{"formula": "trigonal ordered Sc0.25Ga0.5Al0.25N", "sg": "#156", "case": "under 4 GPa", "xc": "GW (G₀W₀@PBE)", "theoretical smallest valence-to-conduction band gap at the same k-point [eV]": 3.593}
{"formula": "hexagonal Cu1 Ir2 Ni1", "sg": "#187", "xc": "LDA (VWN)", "D(E) averaged from about 0.2 eV below to about 0.2 eV above E_F [states/eV per atom]": 1.689, "mean Fermi velocity ⟨v_F⟩ [10⁵ m/s]": 2.115, "highest spin moment of any atom [μ_B]": 0.000}
{"formula": "Au4In7Sb", "sg": "Amm2", "xc": "rVV10", "theoretical E_g [eV]": 0.00}
{"formula": "monoclinic ordered H2Mg0.5Zn0.5O2", "sg": "#12", "xc": "r2SCAN+D3(BJ)", "ΔH_f [eV per atom]": -1.59}
{"formula": "monoclinic Cd1 Pb2 Te3", "sg": "#5", "xc": "DFT-PBEsol", "electron effective mass m* [m0]": 0.21}
{"formula": "Au", "sg": "Fm-3m", "xc": "DFT-PBE", "D(E) averaged from about 0.2 eV below to about 0.2 eV above E_F [states/eV per atom]": 0.292, "mean Fermi velocity ⟨v_F⟩ [10⁵ m/s]": 13.23, "direction-averaged Drude plasma frequency [eV]": 8.752, "directionally averaged resistivity–mean free path product [10⁻¹⁶ Ω m²]": 8.642, "experiment": "plasma energy = 9.06 eV (Drude fit to measured dielectric function)"}
{"formula": "CsCl-type thallium monobromide", "xc": "DFT-PBE", "cell volume per atom [Å^3/atom]": 33.3, "experiment": "volume = 31.52 Å³/atom (diffraction)"}
{"formula": "rock-salt AgCl", "sg": "Fm-3m", "xc": "DFT-PBEsol", "harmonic average of the effective mass of holes over crystal directions [m0]": 0.585}
{"formula": "tetragonal Ir1 O5 W1", "sg": "#107", "xc": "DFT-PBE", "D(E) averaged from about 0.2 eV below to about 0.2 eV above E_F [states/eV per atom]": 0.605}
{"formula": "cubic perovskite lead(II) zirconate", "xc": "DFT-PBE", "compression modulus [GPa]": 158, "experiment": "PbZrO3 (orthorhombic perovskite, Pbam): bulk modulus = 154 GPa"}
{"formula": "Na3SI", "sg": "R3m", "xc": "PBEsol+D3", "ΔE (vs. Pm-3m phase) [meV/atom]": 0.00}
{"formula": "monoclinic Co1 Ir7 Sc4", "sg": "#12", "xc": "DFT-PBEsol", "ΔH_f [eV per atom]": -0.70}